First-principles data

GGA-PBEsol run on AgHg2BSe4 in No. 82, Bi(Hg) (site 1 of 2), 1 in 8 finished: calculated energy gap between occupied and unoccupied states = 0.000 eV
r²SCAN+D3(BJ) run on CaMgCu in Pbcm, Al substituting for Mg, 1 in 8 finished: energy of substitution = -0.54 eV
MS-B86bl run on Cs2HgF6 in No. 225, V(F) (q = 0), 36-atom cell, from the pure elements (remark: doubtful: it includes the strain energy of another functional's geometry) finished: formation enthalpy = 0.25 eV
HSE run on ordered GeS0.25Se0.75, Te(Se) (site 1 of 2) in a sheet, 8.33% Te finished: IP = 4.53 eV
r²SCAN run on ZrIr2Cu in P4/mmm, neutral C interstitial, 32-atom cell finished: density of states N(E) averaged over approximately E_F ± 0.4 eV = 0.431 states/eV per atom
GGA-PBEsol run on Ba2AuO2Cl in No. 166, V(Ba) (q = 0), 42-atom cell finished: calculated largest spacing between adjacent energy levels near the Fermi level = 2.377 eV, calculated energy gap between occupied and unoccupied states = 0.000 eV
GGA-PBEsol run on Ca8Mg2Rh, slab cut parallel to the (001) plane, about 13 Å thick (on the ordered crystal's own axes), with Ba for the outermost Ca (remark: doubtful: the pseudopotential, basis or grid may have caused an error) finished: height difference Δz between the highest and lowest atoms = 12.59 Å, substituent–host NN distance in the slab = 2.925 Å
GGA-PBEsol run on CaAu3Zn3 in No. 176, (0001) surface plane, 6.3 Å film finished: surface energy σ = 0.97 J m-2
HSE run on Ta5Al3 in No. 69, Sn(Ta) (14-fold site), 1 in 20 finished: density of states N(E) averaged over approximately E_F ± 0.4 eV = 0.345 states/eV per atom
GGA-PBEsol run on diamond-cubic Ge, Te(Ge), 1 in 32 finished: density of states N(E) averaged over approximately E_F ± 0.4 eV = 0.226 states/eV per atom
r²SCAN run on InAl3P2Sb2 in No. 156, In(P) (q = 0) (next to 3 Al and 1 In), 32-atom cell finished: average outward displacement of the defect's nearest neighbors = 0.184 Å, maximum host-atom displacement = 0.232 Å
r²SCAN+D3(BJ) run on Zr2TaSe5Te in No. 8 finished: E_f = -1.24 eV per atom
r²SCAN+D3(BJ) run on Sb4SeSTe4 in No. 6 finished: electron effective mass m* = 0.22 m_e
r²SCAN+D4+SOC run on La2Sb in No. 62 finished: calculated band gap E_g = 0.00 eV; vs observed: La2Sb (I4/mmm): band gap = 0 eV (a metal, no gap)
r²SCAN run on Al2MoO6 in No. 136, (100) surface plane, 9.0 Å film finished: IP = 7.57 eV
GGA-PBEsol run on FeCoSi in No. 189, Ru(Co), 1 in 9 finished: density of states N(E) averaged over approximately E_F ± 0.4 eV = 0.901 states/eV per atom, spin polarization around the Fermi energy = -48.60 %, net spin magnetisation per cell = 24.48 Bohr magnetons, largest on-site spin moment = 2.427 Bohr magnetons
HSE03 run on MnCo5 in No. 123, (110) surface plane, 6.9 Å film finished: total magnetic moment per atom = 2.23 μ_B/atom
r²SCAN run on Nb2W3Mo2 in No. 166, V(W) (q = 0) (next to 1 Mo, 3 Nb and 4 W), 28-atom cell finished: density of states N(E) averaged over approximately E_F ± 0.4 eV = 0.582 states/eV per atom
HSE run on NbMo15 in No. 221, Nb(Mo) (q = 0) (site 4 of 4), 32-atom cell finished: density of states N(E) averaged over approximately E_F ± 0.4 eV = 0.418 states/eV per atom
r²SCAN run on Mo3S3Br in No. 148 finished: density of states N(E) averaged over approximately E_F ± 0.4 eV = 0.568 states/eV per atom
r²SCAN run on Mn4AuC2As in P-6m2 finished: unit-cell parameter a = 2.990 Å, unit-cell edge length c = 12.21 Å
r²SCAN run on geikielite (MgTiO3), Gd(Ti), 1 in 8 finished: net spin magnetisation per cell = 6 Bohr magnetons, largest on-site spin moment = 6.681 Bohr magnetons
HISS run on Sc6Sn2Si in No. 157, Nb(Sc) (12-fold site), 1 in 18 finished: density of states N(E) averaged over approximately E_F ± 0.4 eV = 0.724 states/eV per atom
GGA-PBEsol run on BaAu3Si in No. 107 finished: density of states N(E) averaged over approximately E_F ± 0.2 eV = 0.400 states/eV per atom
GGA-PBEsol run on orthorhombic MgSiN2 in No. 33, Se(N) (site 2 of 2), 6.25% Se finished: calculated largest spacing between adjacent energy levels near the Fermi level = 2.547 eV, calculated energy gap between occupied and unoccupied states = 0.244 eV; vs observed: undoped MgSiN2 (Pna21): band gap = 5.6 eV (X-ray emission and absorption)
BEEF-vdW run on Ga₇Te₁₀ in R32, substitutional Au on the Te site (site 2 of 5), site fraction 1/20 (remark: doubtful: it includes the strain energy of another functional's geometry) finished: energy of substitution = 0.99 eV
SG4 run on La4RuAu in No. 15 (remark: doubtful: it includes the strain energy of another functional's geometry) finished: E_f = -0.35 eV per atom
GGA-PBEsol run on SrLaGe4 in No. 119, V(Sr) (q = 0), 30-atom cell, from the pure elements finished: formation enthalpy = 2.96 eV
r²SCAN+D3(BJ)-ATM run on Ti3Pd5 in No. 72 finished: density of states N(E) averaged over approximately E_F ± 0.4 eV = 0.705 states/eV per atom
r²SCAN run on Ag3PSe4 in No. 31, (100) surface plane, 3.9 Å film finished: surface energy σ = 0.44 J m-2
PET-OMAD-S (machine-learned potential) run on InSb in P42/mnm, (110) surface, 8.4 Å film finished: surface energy σ = 0.85 J m-2
BEEF-vdW run on VWSiC3 in Cm finished: density of states N(E) averaged over approximately E_F ± 0.4 eV = 0.446 states/eV per atom